[CHGNet 0.3.0 (machine-learned potential)] O₄TiV in I4̄m2, #119, uniaxial strain ε = +0.5% along [001]: V/N = 11.7 Å3/atom
[GFN1-xTB (tight binding)] BiTe in P-3m1: V/N = 30.9 Å3/atom [experiment: volume = 33.94 Å³/atom (diffraction)]
[SevenNet-0 (machine-learned potential)] O₆Pb₂SbTa in Amm2, #38: V/N = 19.3 Å3/atom
[GFN1-xTB (tight binding)] SC16 AsGa in Pa3̄, #205: V/N = 22.1 Å3/atom [experiment: AsGa (F-43m): volume = 22.59 Å³/atom (diffraction)]